First-principles data

When Ba4Ga2O (P21/m, monoclinic) is calculated with r²SCAN+rVV10, the cell volume per atom is 36.0 Å³/atom.
When 3R-cuprous ferrite is calculated with PBE0, the cell volume per atom is 11.4 Å³/atom. When it is measured, the volume is 11.41 Å³/atom (diffraction).
When Ba2CoSbO6 (C2/m, monoclinic) is calculated with r²SCAN+U, the cell volume per atom is 13.8 Å³/atom.
When Ba5ReN5 (C2/m, monoclinic) is calculated with r²SCAN+rVV10, the cell volume per atom is 25.7 Å³/atom.
We ran r²SCAN+U+rVV10 on K2EuCuCl6 (P-1) and found that its cell volume per atom is 26.4 Å³/atom.
When BiSbTeSe2 (R3m, rhombohedral) is calculated with PBE0, the cell volume per atom is 31.4 Å³/atom.
We ran r2SCAN on Cr2MnAl (F-43m, cubic) and found that its cell volume per atom is 14.1 Å³/atom.
When Ba3PS (P21/m, monoclinic) is calculated with r²SCAN+rVV10, the cell volume per atom is 40.6 Å³/atom.
We ran r2SCAN on Cs3BiF7 (Cm, monoclinic) and found that its cell volume per atom is 23.2 Å³/atom.
When Y6OsCl10 (P-1, triclinic) is calculated with r²SCAN+rVV10, the cell volume per atom is 27.3 Å³/atom.
We ran r²SCAN+rVV10 on Tl2MgPaSe4 (P2/m, monoclinic) and found that its cell volume per atom is 28.0 Å³/atom.
When Mn3AlO6 (P-1, triclinic) is calculated with r²SCAN+U, the cell volume per atom is 10.9 Å³/atom.
When ordered Ba0.5Sr0.5In0.5Ga0.5 (F-43m, cubic) is calculated with r2SCAN, the cell volume per atom is 34.6 Å³/atom.
We ran r2SCAN on La4Ag2C (C2/m) and found that its cell volume per atom is 27.8 Å³/atom.
When Ba4Mn2S4I5 (C2) is calculated with r²SCAN+rVV10, the cell volume per atom is 32.8 Å³/atom.
When Ba5AuI5 (C2/m, monoclinic) is calculated with r²SCAN+rVV10, the cell volume per atom is 45.1 Å³/atom.
When Sr7Ca2 (P-31m, trigonal) is calculated with r2SCAN, the cell volume per atom is 54.0 Å³/atom.
When Cs12PaO7 (R-3, rhombohedral) is calculated with r²SCAN+rVV10, the cell volume per atom is 44.8 Å³/atom.
When Ca3NS (C2/c) is calculated with r2SCAN, the cell volume per atom is 23.3 Å³/atom.
We ran r2SCAN on CrMnFeGe (I-4m2, tetragonal) and found that its cell volume per atom is 13.5 Å³/atom.
When SrLa2C (P-3m1, trigonal) is calculated with r2SCAN, the cell volume per atom is 34.1 Å³/atom.
We ran r2SCAN on Ba4GeO (C2/c) and found that its cell volume per atom is 44.3 Å³/atom.
We ran r2SCAN on Y4PtBi (P21/m, monoclinic) and found that its cell volume per atom is 28.4 Å³/atom.
When Ca6Al2O (C2/m, monoclinic) is calculated with r2SCAN, the cell volume per atom is 26.8 Å³/atom.
When Ti5CrMn4 (P4/mmm) is calculated with r2SCAN, the cell volume per atom is 14.0 Å³/atom.
We ran r2SCAN on La2CuSi2 (C2/m) and found that its cell volume per atom is 23.0 Å³/atom.
When RbCl2F8 (C2/m, monoclinic) is calculated with r2SCAN, the cell volume per atom is 15.8 Å³/atom.
We ran r2SCAN on PuNF (R-3m, rhombohedral) and found that its cell volume per atom is 14.1 Å³/atom.
When GdNb2O6 (P-1, triclinic) is calculated with r2SCAN, the cell volume per atom is 13.8 Å³/atom.
We ran r2SCAN on La2Nb2Ge2N (I4/mmm) and found that its cell volume per atom is 20.9 Å³/atom.
We ran r²SCAN+rVV10 on Fe(SO4)2 (P-1, triclinic) and found that its cell volume per atom is 11.9 Å³/atom.
When honeycomb lithium iridate is calculated with r²SCAN+D4, the cell volume per atom is 8.8 Å³/atom.